First-principles data

PBEsol+DMFT predicts that IrCo2Al3 in #123 has a largest long-lived d-shell local moment in the paramagnetic state of 0.201 Bohr magnetons and a maximum instantaneous local moment of a d shell of 1.331 Bohr magnetons.

PET-OMat-S (machine-learned potential) predicts that Pt substituting for Sn in chalcopyrite CdSnP2 (1 of 8 replaced) has a ΔE_sub of 0.88 eV.

r2SCAN+rVV10 predicts that a two-dimensional crystal of NiV2F12 in #2 (2-layer stack) has an energy of cleavage of 0.26 J/m^2.

DFT (LDA) gives a sheet of W2S3Te in Cm (2 layers) (remark: doubtful) an IP of 5.96 eV.

hybrid DFT (HSE06) predicts that Ti2AgAl3 (010) in #65 (18.6 Å thick film) has a DOS near E_F (about ±0.2 eV) of 0.374 states/eV per atom.

PET-OMat-S (machine-learned potential) gives Li substituting for Sn in Ni3Sn in #194 (1 of 6 replaced) a ΔE_sub of 0.99 eV.

DFT (r2SCAN) predicts that Co3PtPd2 (100) in #12 (10.9 Å thick film) has a workfunction of 4.58 eV.

PBEsol0 predicts that Re substituting for Zr in t-ZrO2 (1 of 16 replaced) has a computed gap between the highest occupied and lowest unoccupied levels of 2.498 eV, a total spin magnetic moment of the cell of 1 Bohr magnetons and a maximum spin magnetic moment on a single atom of 0.886 Bohr magnetons.

DFT (PBEsol) gives As substituting for O in cubic perovskite BaMoO3 in #221 (1 of 24 replaced) (remark: doubtful: the cell's symmetry or starting geometry may have kept it from a lower structure) a ΔE_sub of 7.13 eV.

HSEsol predicts that LaIrZn (11-20) in #187 (6.5 Å thick film) has a computed bandgap of 0.00 eV.

DFT (PBEsol) gives Fe5Sn (10-10) in #164 (3.5 Å thick film) a net spin moment of 2.22 μB per atom.

DFT (PBEsol) predicts that RbCuC2 in P4/mmm has a volume of 24.2 Å^3/atom. In the lab, it shows a volume of 24.47 Å³/atom (diffraction).